According to GGA-PBE, Ba2LaTaO6 (#148) (+3% equibiaxial strain in (0001)) has a volume per atom of 17.0 Å³/atom. At the LDA level, Sb (antimony) (#221) (initial space group: Pm-3m) shows a volume per atom of 28.4 Å³/atom. In experiments on it, the volume is 31.55 Å³/atom (diffraction). According to PET-MAD-S 1.6 (machine-learned potential), Ag2In2SeTe3 (#6) (Pm ordering, 50% unlike pairs) has a volume per atom of 32.5 Å³/atom. At the GGA-PBEsol level, AlSb (aluminum antimonide) (#166) (under 2 GPa) shows a volume per atom of 21.6 Å³/atom. Measurements on AlSb (F-43m) at ambient pressure find a volume of 28.86 Å³/atom (diffraction).